At the r2SCAN level, CoB (cobalt monoboride) (P-6m2) shows a V/N of 8.2 Å³/atom. In experiments on CoB (Pnma), the volume is 7.86 Å³/atom (diffraction). According to HISS, Ti2NbCoIr2Al6 (Amm2) has a V/N of 14.3 Å³/atom. According to PBEsol, Mg3ZnO4 (I-42m) has a V/N of 11.9 Å³/atom. According to BEEF-vdW, MgMoO4 (magnesium molybdate) (P21/c) has a V/N of 27.3 Å³/atom. Experiment gives MgMoO4 (C2/m) a volume of 13.23 Å³/atom (293 K, diffraction). At the PBEsol level, Ti3VCN3 (R3m) shows a V/N of 9.2 Å³/atom. At the SevenNet-l3i5 (machine-learned potential) level, MgZn5Se4Te2 (P31m) shows a V/N of 26.3 Å³/atom. At the r2SCAN level, Ti2Rh (I4/mmm) (-2% uniaxial strain along [001]) shows a V/N of 15.1 Å³/atom. At the PBEsol level, Ac2SH4 (R-3m) shows a V/N of 16.0 Å³/atom. At the PET-OMat-S (machine-learned potential) level, Sc2TeSe3 (P1) (-4.5% biaxial strain in the (010) plane) shows a V/N of 25.2 Å³/atom. At the PBEsol level, HfZrNi4Cu6 (Immm) shows a V/N of 12.9 Å³/atom. According to PBEsol, SiSe2 (C2221) has a V/N of 27.9 Å³/atom. As measured, SiSe2 (Ibam) has a volume of 28.25 Å³/atom (diffraction). According to PBEsol, Zn2CdS2Se (Cmc21) has a V/N of 21.9 Å³/atom.